Computed values

- W₃ReS₈ [P6̄m2], biaxially strained by +1.5% in the (0001) plane: GFN1-xTB (tight binding) (remark: doubtful: it relaxed to a cell whose proportions differ from the given one's by over 8%) volume per atom 18 Å³/atom
- Pb<sub>3</sub>S<sub>2</sub>Se [P6<sub>3</sub>/mmc, #194]: LDA electron band mass 0.25 mₑ
- Ru2Ni3Al3Si2 [Amm2], +1% biaxial strain in the (001) plane: r2SCAN mean density of states in a window of roughly ±0.2 eV centred on E<sub>F</sub> 0.296 states/eV per atom, energy difference ΔE with respect to the unstrained lattice 2.940 meV atom⁻¹, direction-averaged in-plane stress σ<sub>ip</sub> (positive for tension) 3.909 GPa
- ordered Ge<sub>0.75</sub>Si<sub>0.25</sub> [Pmma, #51]: r2SCAN formation energy from the elements 0.0 eV per atom
- Y3Ru2Al [P4/mmm], on the lattice of Y3Ru2In: PBEsol mean nearest-neighbour (NN) spacing 2.964 Å, mean bond length between the Al site and its 14 nearest neighbours 3.331 Å
- TiTaO4 [P2/c]: SevenNet-l3i5 (machine-learned potential) (remark: without LO-TO splitting) top zone-centre optical mode 686 cm⁻¹
- TaW<sub>7</sub> [P4/mmm, #123], +2% (100) biaxial strain: PET-MAD-S 1.6 (machine-learned potential) energy difference ΔE with respect to the unstrained lattice 15.85 meV atom⁻¹, direction-averaged in-plane stress σ<sub>ip</sub> (positive for tension) 7.623 GPa
- Ac<sub>2</sub>OH<sub>4</sub> [R-3m, #166]: r2SCAN electron band mass 1.24 mₑ
- Mn<sub>5</sub>Si<sub>3</sub> [P6<sub>3</sub>/mcm, #193], -1% (0001) biaxial strain: revTPSS theoretical energy band gap 0.0 eV; vs lab value: unstrained Mn5Si3 (P63/mcm): band gap 0 eV (metallic, no gap)
- InAl<sub>6</sub>P<sub>7</sub> [R3m, #160], uniaxially strained by -1% along [11-20]: HSE06 unit-cell parameter a 3.909 Å, c-axis length 67.24 Å, volumetric mass density 2.781 g/cm^3, mean nearest-neighbour (NN) spacing 2.374 Å, shortest Al–neighbor distance in the first coordination shell 2.351 Å, distance from Al to its farthest first-shell neighbor 2.385 Å
- NbRuFeIn [F-43m, #216]: HSE12s Poisson's ratio ν<sub>H</sub> in the Hill approximation 0.254, longitudinal wave speed c<sub>L</sub> in a polycrystal 6.178 km s⁻¹, transverse sound velocity v<sub>t</sub> of the polycrystalline aggregate 3.550 km s⁻¹, Debye temperature (elastic) 475.3 K
- TiTaRu2Al4 [P4mm]: r2SCAN unit-cell parameter a 4.103 Å, c-axis length 7.419 Å, volumetric mass density 7.165 g/cm^3, mean nearest-neighbour (NN) spacing 2.671 Å
- C<sub>2</sub>H<sub>3</sub>N [P2<sub>1</sub>/c, #14]: r²SCAN+D3(BJ) (remark: doubtful) hole conductivity effective mass (directional harmonic mean) 5.538 mₑ
- Ge3Si3N8 [R3], +1.5% biaxial strain in the (0001) plane: G0W0+BSE index of refraction at 589 nm (excitons included) 2.270
- Ru<sub>2</sub>CoPt<sub>4</sub>Cu [P4/mmm, #123], -1% (001) biaxial strain: PBEsol+DMFT highest long-lived on-site d-electron moment in the paramagnetic (PM) phase 1.247 μ_B, maximum equal-time d-shell moment 1.798 μ_B, effective mass enhancement 1.989
- C<sub>2</sub>H<sub>6</sub>Cu [P2<sub>1</sub>/c, #14]: mTASK mean density of states in a window of roughly ±0.4 eV centred on E<sub>F</sub> 0.080 states/eV per atom
- Pb<sub>5</sub>SnS<sub>3</sub>Te<sub>3</sub> [P3m1, #156]: HSE06 theoretical minimum vertical band gap 0.739 eV
- TiWNbC<sub>3</sub> [P3m1, #156]: r2SCAN formation energy from the elements -0.6 eV per atom
- ordered GeSe<sub>0.25</sub>Te<sub>0.75</sub> [Cm, #8]: SG4 (remark: doubtful) hole conductivity effective mass (directional harmonic mean) 0.050 mₑ
- CuMnO2 [P-1], -1% uniaxial strain along [100]: HSE06 largest atomic spin magnetic moment 3.761 μ_B, energy difference ΔE with respect to the unstrained lattice 1.067 meV atom⁻¹, σ (uniaxial, tension positive) -2.558 GPa; vs lab value: unstrained CuMnO2 (triclinic low-temperature crednerite (C-1 setting), P-1): ordered moment 3.03 μB (for Mn, 4 K, neutron powder diffraction)
- TaNb<sub>2</sub>MoCo<sub>8</sub> [P3m1, #156], at 5 GPa: r2SCAN (remark: doubtful) magnetic moment per atom 1.2 μ_B/atom
- CrNbZn<sub>4</sub> [F-43m, #216]: SCAN magnetic moment per atom 0.2 μ_B/atom
- La2TaPt4Si3 [P-4m2]: r2SCAN bulk modulus 157 GPa
- GdH<sub>3</sub> [P6<sub>3</sub>/mmc, #194], +1% (0001) biaxial strain: r2SCAN magnetic moment per atom 1.8 μ_B/atom